Computed values

| crystal | space group | case | experiment | functional | result |
|---|---|---|---|---|---|
| SiSe2 | I-42d | +2.4% biaxial strain in the (001) plane | - | r2SCAN meta-GGA | lowest zone-centre optic mode frequency (negative when imaginary) 69.72 1/cm; lattice thermal conductivity (κ_xx + κ_yy + κ_zz)/3 at 300 K 6.957 W m-1 K-1; lattice contribution to the thermal conductivity normal to the c axis at 300 K 6.700 W m-1 K-1; κ_L along the c axis at 300 K 7.470 W m-1 K-1; average lattice thermal conductivity of the isotopically pure crystal at 300 K 7.292 W m-1 K-1 |
| W₃Fe | Cmmm | - | - | r2SCAN+rVV10 | enthalpy of formation 0.12 eV atom⁻¹ |
| PdPtTe2 | Pmmm | - | - | PET-OMat-S (machine-learned potential) | enthalpy of formation -0.28 eV atom⁻¹ |
| TiTaNbIr | F-43m | -0.5% biaxial strain in the (001) plane | - | r2SCAN meta-GGA | lowest zone-centre optic mode frequency (negative when imaginary) 154.7 1/cm |
| SrRu₂GeAs | I4mm | +3% isotropic strain within the (001) plane | - | r2SCAN meta-GGA | a-axis lattice constant 4.380 Å; unit-cell edge length c 10.35 Å; D_calc 7.315 g/cm³; nearest-neighbor distance averaged over all atoms 2.637 Å; shortest As–neighbor distance in the first coordination shell 2.449 Å; distance from arsenic to the furthest atom in its first coordination sphere 2.449 Å |
| SrCa₂O₃ | P3̄m1 | P = 2 GPa | - | SOGGA11 | computed energy band gap 3.56 eV |
| CdBr2 | P3m1 | - | CdBr2 (R-3m): band gap = 4.47 eV | rVV10 | computed minimum direct energy gap 2.426 eV |
| rock-salt CdS | Fm3̄m | +1% isotropic strain within the (110) plane | unstrained CdS (F-43m): volume = 24.81 Å³/atom (diffraction) | HISS | average volume per atom 20.3 Å³/atom |